Simulation summary

Crystal; Space group; Case; measured; Theory; Result
Cs2La4Y2Ge5Se7; P1; -; -; r²SCAN; "G 18 GPa; Young's modulus (Y) 46 GPa"
TcOs3; P63/mmc; -; -; r²SCAN; magnetic moment per atom 0.00 Bohr magnetons per atom
triclinic Al2In6N10SnZn; P1; compare: mixture; -; LDA against the same mixture relaxed again; E(compound) − E(competing-phase mixture) in DFT-LDA 21 meV atom⁻¹
hexagonal Al5C3N; P6_3/mmc; -; Al5C3N (P63mc): volume = 11.22 Å³/atom (diffraction); r²SCAN; average volume per atom 11.1 Å³/atom
tetragonal Hf4MgN5; I4/m; H interstitial; -; r²SCAN; "binding energy of an extra hydrogen atom to the host lattice -1.57 eV; effective volume of one added hydrogen atom 3.5 Å³; ΔM_tot of the cell on adding one H atom 0.00 μB"
rhombohedral Ni8SbW; R-3m; -; -; r²SCAN; "largest site-resolved magnetic moment 1.02 μB; saturation magnetization 0.00 T; magnitude of the spin polarisation of the Fermi-level density of states 0.00 %; energy advantage of parallel spin alignment over the best alternative arrangement -14 meV per magnetic atom"
RbYMnTe3; Cmcm; -; -; r2SCAN+rVV10; "density 4.94 g/cm³; decomposition energy ΔEd (compound minus competing phases) -15 meV atom⁻¹; atomization energy per atom 4.00 eV/atom"
triclinic Bi14Br16Pd; P-1; -; -; r2SCAN+rVV10; "G 6 GPa; Young's modulus (Y) 17 GPa"